beta-Ga₂Se₃ (Cc) / HSE06@PBE / calculated bandgap energy: 1.98 eV; vs experiment: band gap 2.04 eV (β, 77 K, indirect, electroabsorption)
monoclinic InAl₃O₆ (Cm) / RPBE / calculated bandgap energy: 3.25 eV
monoclinic Ti₄PtZn (C2/m) / DFT (PBEsol) / calculated bandgap energy: 0.00 eV
trigonal Au₄Cu₅Sn₃ (P3m1) / r2SCAN meta-GGA / calculated bandgap energy: 0.00 eV
cubic PbSiO₃ (Pm3̄m), strained +4.5% in shear between [001] and [110] / HSE06 hybrid DFT / calculated bandgap energy: 2.78 eV
tetragonal HfPbO₄ (P4̄m2), at the lattice parameters of HfZrO₄ / DFT (PBEsol) / calculated bandgap energy: 0.78 eV
KCuH2O2 (C2) / r2SCAN+D3(BJ) / calculated bandgap energy: 2.66 eV
C (Fd-3m) / LAK / calculated bandgap energy: 4.70 eV; vs experiment: band gap 5.5 eV (diamond, 300 K)
B2 HgMn, [001] axis strained uniaxially by -1% / DFT (PBEsol) / calculated bandgap energy: 0.00 eV; vs experiment: unstrained HgMn (Pm-3m): band gap 0 eV (metallic, no gap)
trigonal MgCd₂Te₃ (P3m1), [112̄0] axis strained uniaxially by +1.2% / HSE06@PBE / calculated bandgap energy: 1.76 eV
AlGa3As4 (P-43m), on the lattice of AlIn3As4 / HSE06 hybrid DFT / calculated bandgap energy: 0.52 eV; vs experiment: Ga0.75Al0.25As (alloy, F-43m): band gap 1.81 eV (film, 300 K, direct, reflectivity)
Zn5Ge (R32) / DFT-LDA / calculated bandgap energy: 0.00 eV
cubic TlAlO₂ (Fd3̄m) / HSE06@PBE / calculated bandgap energy: 3.50 eV
orthorhombic GeS (Cmcm) / rev-vdW-DF2 / calculated bandgap energy: 0.42 eV; vs experiment: GeS (Pnma): band gap 1.59 eV (single crystal, room-temperature absorption)
orthorhombic Al₄GeSiS₁₀ (Pmn2₁), biaxially strained by +1.6% in the (001) plane / HSE06@PBE / calculated bandgap energy: 2.85 eV
K2As2SnS6 (P-3), +0.75% uniaxial strain along [11-20] / HSE03 / calculated bandgap energy: 1.87 eV; vs experiment: unstrained K2As2SnS6 (P-3): band gap 1.89 eV (powder, diffuse reflectance)